First-principles data

## Na2NbO3F (I4mm)
HSEsol results
calculated electronic band gap: 3.17 eV

## InGa2Al3P6 (P3m1)
HISS+SOC results
calculated electronic band gap: 2.19 eV

## CaHgBr2 (R-3m)
r2SCAN results
calculated electronic band gap: 3.48 eV

## V2Ni (Fmmm), +1% biaxial strain in the (010) plane
LDA results
calculated electronic band gap: 0.00 eV

## WMoS4 (P-6m2), (0001) biaxial strain, ε = +3%
HSE06+D3(BJ) results
calculated electronic band gap: 0.73 eV
experiment: unstrained WMoS4 (alloy, P63/mmc): band gap = 1.4 eV (photoluminescence at ambient conditions)

## PbCdS2 (Pmn2_1), P = 1 GPa
r2SCAN results
calculated electronic band gap: 0.56 eV